Computed values

crystal; space group; system; lab value; theory; volume [Å³/atom]
simple cubic Se; Pm-3m, cubic; at 4 GPa; Se (P21/c) at ambient pressure: volume = 28.47 Å³/atom (173 K, diffraction); DFT-PBEsol; 20.7
ZrBaSb6; C2/m, monoclinic; +2.4% biaxial strain in the (001) plane; -; PET-MAD-S 1.6 (machine-learned potential); 32.8